Crystal	Space group	Theory	Result	expt.
erbium tantalate	P2/c, #13	DFT (r2SCAN)	elastic constant (C11) 341 GPa; elastic constant (C12) 94.3 GPa; elastic constant (C13) 131 GPa; elastic constant (C22) 197 GPa; elastic constant (C23) 98.6 GPa; elastic constant (C33) 345 GPa	-
SrAu4In6	I-42m, #121	DFT (r2SCAN)	colour CIELAB (L*) 88; colour CIELAB (a*) -1; colour CIELAB (b*) 3; colour CIELAB (C*) 3	-
Zr4CuInN2	P-6m2, #187	DFT (r2SCAN)	absorption of a small sphere in water (400 to 700 nm) 16 μm²/μm³; absorption of a small sphere in water (700 to 1350 nm) 4.6 μm²/μm³	-
LaAgSn	P63/mmc, #194	DFT (r2SCAN)	field gradient Vzz (La) -0.48 ×10²¹ V/m²; field gradient's asymmetry (La) 0.00; quadrupole coupling size (La) 2.39 MHz; highest NQR line (La) 0.512 MHz; field gradient Vzz (Ag) 13.8 ×10²¹ V/m²; field gradient's asymmetry (Ag) 0.00	-
Hf3Ni2Ir	Cmmm, #65	DFT (r2SCAN)	mean Bader charge (Hf) 1.53 e; mean Bader charge (Ni) -1.30 e; mean Bader charge (Ir) -2.01 e	-
Sr4InSi	C2/c, #15	DFT (r2SCAN)	calculated band gap 0.0 eV	-
NiAu2F8	C2, #5	r2SCAN+U+rVV10	volume 14 Å³/atom	NiAu2F8 (P21/c): volume 13.70 Å³/atom (diffraction)
Na2Mn(NH2)4	P21/c	DFT (r2SCAN)	electrons per atom (filled shells, Mn 3d) 5.2; band centre from the valence band top (filled shells, Mn 3d) -1.90 eV; electrons per atom (filled shells, N 2p) 4.5; band centre from the valence band top (filled shells, N 2p) -4.25 eV; electrons per atom (filled shells, H 1s) 0.4; band centre from the valence band top (filled shells, H 1s) -7.01 eV	-